First-principles data

## CoNiAgSb4 in C2/m
r²SCAN+SOC results
computed band gap: 0.00 eV

## ScPS2 in C2/c
PET-OMAD-S (machine-learned potential) results
volume: 19.0 Å³/atom

## Ba3Sc2Cr2As2O5 in I4/mmm
r²SCAN results
energy of formation: -2.53 eV/atom

## Li2HgSiSe4 in Aem2
HISS results
computed band gap: 3.08 eV

## La2TiN2Se2 in I4/mmm
HSE12s results
computed band gap: 1.08 eV

## NdNi4Cu in Cmmm, -0.75% biaxial strain in the (001) plane
GGA-PBEsol results
largest spin moment on one atom: 2.903 μB
mean in-plane stress, positive in tension: -2.148 GPa

## PtAl2 (platinum dialuminide) in I4/mmm
RPA@r²SCAN results
energy of formation: -0.73 eV/atom
experiment: PtAl2 (Fm-3m): formation enthalpy = -252 kJ/mol (quoted from the de Boer and Pretorius compilations)

## LaYScGaC in Pmmm, +1.6% biaxial strain in the (001) plane
r²SCAN results
longest distance from Sc to its first shell of neighbours: 2.305 Å
strain normal to the (001) plane: -0.803 %